First-principles data

Within HSE06, CaMg$_3$SiN$_4$ (I4$_1$/a) is found to have a calculated least direct gap of 3.91 eV.
palladium titanium telluride (Pd$_2$TiTe$_2$) (I$\bar{4}$2d) was studied in r2SCAN, of the electrons alone, at long wavelengths, where its birefringence equals 0.100 and its refractive index equals 4.325.
CuInTe2 (I-42d) was studied in HSE06, where its calculated band gap equals 0.9 eV. As measured, CuInTe2 (I-42d) has a band gap of 0.95 eV.
Within r2SCAN, Ba$_2$OI$_2$ (P4$_2$/m) is found to have a density of 4.87 g/cm³, an energy above competing phases of 56 meV/atom and a cohesive energy of 4.32 eV/atom.